Computed values

Formula & Symmetry & Case & Method & Remark & Result & lab value \\
\hline
MgH₂ & Imma & started as Imma & PET-MAD-S 1.6 (machine-learned potential) & - & mean atomic volume 16.3 A^3/atom & MgH2 (P42/mnm): volume 10.27 Å³/atom (diffraction) \\
ordered Hf₀.₇₅Zr₀.₂₅O₂ & Amm2 & - & PBEsol & - & calculated electronic band gap 4.39 eV & - \\
fluorite CdF2 & Fm-3m & at 4.5 GPa & LDA & - & mean atomic volume 12.0 A^3/atom & CdF2 (Fm-3m) at ambient pressure: volume 13.03 Å³/atom (diffraction) \\
Cr₂Te₃ & R3̄ & - & MACE-MPA-0 (machine-learned potential) & - & mean atomic volume 25.8 A^3/atom & Cr2Te3 (P-31c): volume 24.27 Å³/atom (diffraction) \\
ordered Sn₀.₅Si₀.₅O₂ & Pmn2₁ & - & PBEsol & - & static relative permittivity 12.9 & - \\
ordered WS₁.₅Se₀.₅ & Pmc2₁ & - & PBE+D3(BJ) & - & mean atomic volume 18.0 A^3/atom & - \\
Cd₂ZnSe₃ & I4̄m2 & +3% biaxial strain in the (001) plane, other dimensions held & HSE06@PBE & - & calculated electronic band gap 1.37 eV & unstrained Cd2ZnSe3 (alloy, P63mc): band gap 1.99 eV (295 K, photoluminescence) \\
rock-salt SnS & Fm3̄m & - & r²SCAN & - & mean atomic volume 24.5 A^3/atom & volume 24.39 Å³/atom (diffraction) \\
ordered Sn₀.₅Ge₀.₅STe₀.₅Se₀.₅ & - & 2D form & PBE & - & calculated electronic band gap 0.00 eV & - \\
Ga₃NO₃ & R3̄m & +1% uniaxial strain along [11-20] & PBE & - & calculated direct band gap 1.611 eV & - \\
Ca₂ZrSnO₆ & Amm2 & - & LAK & - & effective mass of electrons 0.48 m0 & - \\
rhombohedral perovskite BiAlO₃ & - & -3% biaxial strain in the (0001) plane & PBEsol & doubtful & energy relative to the unstrained structure 27.13 meV/atom & - \\